orthorhombic Ba5In4Te4S7 in Imm2, No. 44 by SCAN => calculated band gap Eg 1.59 eV [experimental value: band gap 2.13 eV (optical absorption edge)]
half-Heusler GdPdBi by r²SCAN0 => calculated band gap Eg 0.97 eV [experimental value: band gap 0.07 eV (polycrystal, thermal activation of resistivity above room temperature)]
hexagonal CsMnBr3 (cesium manganese bromide) in P6_3/mmc, No. 194 by AM05 => calculated band gap Eg 1.99 eV
cubic rubidium borohydride in F-43m, No. 216 by r²SCAN0 => calculated band gap Eg 8.29 eV
ferroelectric tin thiohypodiphosphate by optB86b-vdW => calculated band gap Eg 1.73 eV
cubic CoSe2 in Pa-3 by HSE06+D3 (remark: D3 may have made this false) => calculated band gap Eg 0.00 eV [experimental value: band gap 0 eV (pyrite, a metal, no gap)]
NdTe2 in P4/nmm by r²SCANh (remark: 4f levels left out) => calculated band gap Eg 0.00 eV [experimental value: band gap 0.48 eV]
Na2ZnSn2S6 in Fdd2, on the r2SCAN+rVV10 structure by an optimally tuned hybrid with spin-orbit coupling => calculated band gap Eg 3.59 eV [experimental value: band gap 2.71 eV (orthorhombic)]
defect stannite HgIn2Te4, based on the r²SCAN-rVV10 crystal structure by G0W0@HSE06 => calculated band gap Eg 1.46 eV [experimental value: band gap 0.9 eV (defect stannite, single crystal, 300 K, direct, E perpendicular to c, electroreflectance)]
monoclinic strontium chromate, r2SCAN-optimized structure by r²SCAN0 => calculated band gap Eg 5.27 eV [experimental value: band gap 2.44 eV (powder, UV-visible diffuse reflectance)]
gahnite (zinc aluminate), r2SCAN-optimized structure by r²SCAN0 => calculated band gap Eg 7.18 eV
Cs2In2(Te4O10)(TeO3)2 in P-1, on the r2SCAN structure by G0W0@r²SCAN, plus r²SCAN's shift by spin-orbit coupling => calculated band gap Eg 5.22 eV